Calculated properties

Compound; Space group; Case; measured; Theory; Average volume per atom [Å³/atom]
HgSe; P3221; -2.25% uniaxial strain along [1-100]; unstrained HgSe (F-43m): volume = 28.07 Å³/atom (diffraction); SevenNet-l3i5 (machine-learned potential); 28.8
TlCoSi; P2_1/m, #11; -; -; DFT (LDA); 15.9
NiCoScB2; I-4m2, #119; -; -; AM05; 9.9
Mo3AsP2; P-62c, #190; -; -; rev-vdW-DF2; 15.0
CdBe3S4; P-43m, #215; -; -; PET-OMat-S (machine-learned potential); 17.1
Sc8Zr2ZnHg; I4/mmm; -2% uniaxial strain along [110]; -; DFT (r2SCAN); 22.9
MgHgZn2Te4; Cm; -; -; DFT-PBEsol; 30.8
GaIn2AsPSb; Cm, #8; -; -; optB86b-vdW; 27.9
Cu4Ca4SbAs3; I4mm, #107; at 10 gigapascals; -; DFT (r2SCAN); 18.1
Al2Pt3Ca; P6/mmm, #191; -; -; GAM; 18.1
Lu3LaN2Se2F2; Cm, #8; -; -; PET-MAD-S 1.6 (machine-learned potential); 18.9
PbHg2Sn3S6; P-31m, #162; -; -; DFT (r2SCAN); 24.4